Computed values

Q: What does hybrid DFT (HSE06) give for tetragonal GeP (I4mm)?
A: The volume is 17.6 Å³/atom.
Experiment gives GeP (C2/m) a volume of 20.75 Å³/atom (90 K, diffraction).

Task: estimate the DFT (r2SCAN) result for ordered Ge$_{0.5}$Si$_{0.5}$O$_{2}$ (Cmmm) (at 3 GPa).
Answer: volume 8.5 Å³/atom

Q: What does DFT (r2SCAN) give for Nb$_{3}$Rh (Fm$\bar{3}$m)?
A: The density of electronic states g(E) within roughly 0.2 eV on either side of the Fermi level is 0.604 states/eV per atom and the avg. Fermi velocity v$_{F}$ is 3.773 10⁵ m/s.

Task: estimate the DFT (r2SCAN) result for NaSr$_{2}$AcTe$_{3}$Se (Pm).
Answer: volume 35.5 Å³/atom